According to DD-RSH-CAM, BaWSe4 [I41/amd] (-2% biaxial strain in the (001) plane) has a calculated band gap of 2.11 eV.
At the r2SCAN level, TaSi [Pnma] (+1% uniaxial strain along [001], other dimensions held) (remark: without LO-TO splitting) shows a maximum zone-center phonon frequency (no LO-TO splitting) of 444 cm-1.
At the PET-OMAD-S (machine-learned potential) level, Sn3Ge3SiC [Pm] shows a V/N of 23.6 Å^3/atom.
According to r2SCAN, SrBi2O6 [P-31m] has an a of 5.571 angstrom, a cell parameter along the c axis of 5.366 angstrom, a volumetric mass density of 6.925 g/cc, a mean NN distance of 2.163 angstrom and a mean bond length at the Bi site for 6-fold coordination of 2.113 angstrom. Experimentally, SrBi2O6 (P-31m) has a = 5.541, c = 5.34 Å (diffraction).
According to HSE06, ReMo2Se2Te4 [P-6m2] has a density of states within about 0.2 eV of the Fermi energy of 0.152 states/eV per atom.
According to PBEsol+DMFT, MnNi3Ga2 [P-3m1] (+1.5% biaxial strain in the (0001) plane) has a highest long-lived on-site d-electron moment in the paramagnetic (PM) phase of 3.554 Bohr magnetons and a largest instantaneous d-electron local moment of 3.704 Bohr magnetons.
At the PBEsol level, InAl2PN2 [P3m1] shows an elastic stiffness c44 of 39.40 GPa, a VRH Poisson's ratio of 0.323, a Vickers hardness predicted by an empirical model of 7.473 GPa, a longitudinal wave speed c_L in a polycrystal of 6.707 km/s, a polycrystalline transverse sound velocity of 3.433 km/s and a Θ_D (elastic) of 464.1 K.
At the PBEsol level, Ca2Rh3P [R-3m] shows a density of states within about 0.2 eV of the Fermi energy of 0.511 states/eV per atom, a Voigt–Reuss–Hill shear modulus of 56.36 GPa, a Young's modulus (Voigt–Reuss–Hill average) of 148.8 GPa, an elastic stiffness c11 of 239.9 GPa, an elastic stiffness c12 of 83.82 GPa and an elastic stiffness c13 of 90.85 GPa.
According to r²SCAN+D3(BJ), HfPtSe3Te [P3m1] has an a of 3.800 angstrom, a cell parameter along the c axis of 11.97 angstrom, a volumetric mass density of 8.186 g/cc, a mean NN distance of 2.628 angstrom, a smallest first-neighbour distance of platinum of 2.558 angstrom and a d_max from Pt to its first coordination shell of 2.622 angstrom.
According to r2SCAN, LaPtZn2 [R3m] has a phonon-induced electrical resistivity parallel to the basal plane at 300 K of 33.44 μΩ cm, a ρ_c (phonon-limited, 300 K) of 107.8 μΩ cm, an EPC constant λ of 0.779 and an electronic MFP λ_e (T = 300 K) of 3.734 nm.
According to PBEsol, CdHg2Zn2Se5 [I-4m2] (-2% biaxial strain in the (001) plane) has a calculated band gap of 0.00 eV.
At the HSE06 level, Ti2Mo2N3 [I4/mmm] shows a density of states within about 0.2 eV of the Fermi energy of 0.295 states/eV per atom, a Voigt–Reuss–Hill shear modulus of 192.8 GPa, a Young's modulus (Voigt–Reuss–Hill average) of 482.0 GPa, an elastic stiffness c11 of 682.3 GPa, an elastic stiffness c12 of 115.6 GPa and an elastic stiffness c13 of 154.2 GPa.
At the r²SCAN+rVV10 level, LiMn3S4F2 [P-3m1] (+2% uniaxial strain along [11-20]) shows a lowest Γ-point phonon frequency excluding acoustic modes (imaginary reported as negative) of 30.16 cm-1.
According to RPA@r²SCAN, NiCuPb2 [P-3m1] has an enthalpy of formation of 0.08 eV atom⁻¹.
At the PBEsol level, Ti3In [I4/mmm] (-1% uniaxial strain along [001]) shows a density of states within about 0.2 eV of the Fermi energy of 0.964 states/eV per atom, a mean Fermi velocity ⟨v_F⟩ of 2.355 10⁵ m/s, a strain energy per atom of 0.674 meV/atom and a σ (uniaxial, tension positive) of -1.276 GPa.
At the r2SCAN level, SnSi7 [Cm] (-0.8% biaxial strain in the (001) plane) shows a V/N of 21.5 Å^3/atom.